Computed values

Crystal	Space group	Functional	Result	measured
BaAg2SiSe4	#23	HSE06	calculated direct gap Eg^dir 1.53 eV	-
Ag6SiO4(SO4)	#141	HSE06	calculated direct gap Eg^dir 0.91 eV	-
AgCd2GaTe4	#8	HSE06	calculated direct gap Eg^dir 0.39 eV	-
CdZn4O5	I-4m2	HSE06	calculated direct gap Eg^dir 1.89 eV	-
double perovskite La2MgSnO6	-	HSE06	calculated direct gap Eg^dir 6.07 eV; mass density 6.63 g/cc; ΔE vs. competing phases 1 meV/atom	-
CuHg2AlS4	#121	HSE06	calculated direct gap Eg^dir 1.44 eV	-
Sr2SbCl	#166	HSE06	calculated direct gap Eg^dir 1.58 eV	-
Sc2Ti2O7	C2/m	PBEsol	calculated direct gap Eg^dir 3.84 eV	-
CdAlAsSe	#160	HSE06+D3	calculated direct gap Eg^dir 2.16 eV; mass density 4.98 g/cc; ΔE vs. competing phases 13 meV/atom	-
Rb2Sn2O3	#62	r²SCAN+rVV10	calculated direct gap Eg^dir 2.82 eV	-
Mg2CdZnSe4	I-42m	HSE06	calculated direct gap Eg^dir 2.65 eV; mass density 4.31 g/cc; ΔE vs. competing phases 9 meV/atom	-
CdSiAsP	#9	HSE06	calculated direct gap Eg^dir 1.82 eV; calculated band gap including spin-orbit coupling 1.80 eV	-
AgCdGaTe3	Cm	HSE06	calculated direct gap Eg^dir 0.75 eV	-
ZrGeO4	I41/a	HSE06	calculated direct gap Eg^dir 5.93 eV; calculated band gap including spin-orbit coupling 5.77 eV	-
Na2ZnGeO4	#7	HSE06	calculated direct gap Eg^dir 4.62 eV; mass density 3.84 g/cc; ΔE vs. competing phases -25 meV/atom	-
chalcopyrite copper aluminium ditelluride	-	HSE06	calculated direct gap Eg^dir 2.22 eV; calculated band gap including spin-orbit coupling 2.02 eV; mass density 5.19 g/cc; ΔE vs. competing phases -71 meV/atom	band gap = 2.06 eV, band gap = 2.06 eV, density = 5.5 g/cm³ (chalcopyrite)
SrCdF4	I41/a	HSE06	calculated direct gap Eg^dir 6.47 eV	-
Zn3BeTe4	#215	HSE06	calculated direct gap Eg^dir 2.79 eV	-
Y2GeCl2	#166	r²SCAN+D4	calculated direct gap Eg^dir 0.81 eV	-
CuMg2InSe4	I-42m	HSE06	calculated direct gap Eg^dir 1.90 eV	-
gahnite (zinc aluminate)	-	HSE06	calculated direct gap Eg^dir 5.99 eV	-
AgRhS2	P21/m	HSE06	calculated direct gap Eg^dir 1.95 eV	-
RbCaIBr2	#99	HSE06	calculated direct gap Eg^dir 5.28 eV; calculated band gap including spin-orbit coupling 4.85 eV	-
Ag2HgSiTe4	#121	HSE06	calculated direct gap Eg^dir 0.68 eV	-